DFT results

Task: estimate the B3LYP result for As1 In3 Sb2 (space group P3m1) (+0.75% shear strain between [0001] and [11-20]) (remark: doubtful: the run may have ended in a false, metastable or unconverged electronic or spin state).
Answer: calculated electronic band gap 0.50 eV

Task: estimate the GGA-PBEsol result for La3 N5 Sc2 (space group C2/m) (at 1.5 GPa).
Answer: unit-cell edge length a 11.75 Å, cell length b 3.454 Å, cell length c 8.566 Å, ρ_calc 6.330 g/cm³, average nearest-neighbor distance ⟨d_NN⟩ 2.334 Å and shortest Sc–neighbor distance in the first coordination shell 2.213 Å

Q: What does PET-OMat-S (machine-learned potential) give for Mo1 Ta1 (space group I41/amd)?
A: The ΔE relative to the Cmmm configuration is 3.963 meV/atom.

Task: estimate the GGA-PBE result for Ga1 In2 Se3 (space group Immm).
Answer: density of states within about 0.2 eV of the Fermi energy 0.367 states/eV per atom

Task: estimate the WC result for As2 Mg3 O2 Pb2 (space group I4/mmm).
Answer: cell volume per atom 18.6 Å^3/atom

Q: What does GGA-PBEsol give for a 2D slab of Bi3 S6 Sb1 (remark: doubtful)?
A: The electron affinity (EA) is 5.35 eV.

Q: What does AM05 give for B2 C1 Ni2 Y1 (space group I4/mmm)?
A: The formation energy from the elements is -0.54 eV per atom.

Task: estimate the r²SCAN result for hawleyite (CdS).
Answer: cell volume per atom 25.5 Å^3/atom
Experimentally, it has a volume of 24.81 Å³/atom (diffraction).